First-principles data

At the r²SCAN level, GeY in P63/mmc, hexagonal (started as NiAs type) shows a formation energy of -0.66 eV per atom.
According to GGA-PBEsol, Sn4C5 in C2/m has a formation energy of 1.60 eV per atom.
At the MACE-MPA-0 (machine-learned potential) level, PuSb in Pm-3m shows a formation energy of -0.67 eV per atom. In the lab, PuSb (Fm-3m) shows a formation enthalpy of -150 kJ/mol (298 K).
According to GGA-PBEsol, lutetium monosulfide in P63/mmc, hexagonal has a formation energy of -1.94 eV per atom. In experiments on LuS (Fm-3m), the formation enthalpy is -416.6 kJ/mol (powder, 298 K, Knudsen effusion mass spectrometry with Gibbs-Duhem integration).